MoNb4Hf4 (I4/mmm, no. 139), +2.4% uniaxial strain along [100] by PBEsol -> volume 19.0 Å³ per atom
Ga2PtMn (P4/mmm, no. 123) by PBEsol (remark: not the ground state) -> volume 13.7 Å³ per atom
Pt2AgCo3Sb6 (R-3, no. 148) by PBEsol -> volume 18.5 Å³ per atom
hexagonal ZrO (P-62m), at 15 GPa by mBEEF -> volume 12.0 Å³ per atom [experiment: ZrO (Fm-3m) at ambient pressure: volume = 12.33 Å³/atom (diffraction)]
Ni2Ca3O5 (Cmmm, no. 65) by r2SCAN -> volume 11.7 Å³ per atom
Mg4Rb2Cs2Sb3As (I4mm, no. 107) by HSE06 -> volume 34.4 Å³ per atom
NiRbO6I (P312, no. 149), at 3 GPa by r2SCAN -> volume 14.5 Å³ per atom
Co4FeRe5 (P4/mmm, no. 123) by SevenNet-l3i5 (machine-learned potential) -> volume 12.8 Å³ per atom
ScCuMg2S4 (Pmm2, no. 25) by PBEsol -> volume 21.5 Å³ per atom
hcp Ru (P63/mmc), -0.75% uniaxial strain along [11-20] by GFN1-xTB (tight binding) -> volume 14.0 Å³ per atom [experiment: unstrained Ru (P63/mmc): volume = 13.57 Å³/atom (diffraction)]
Sn2AgSb (R-3m, no. 166), -1% biaxial strain in the (0001) plane by PBEsol -> volume 25.3 Å³ per atom
PbGe3 (I-42d, no. 122) by r2SCAN -> volume 26.9 Å³ per atom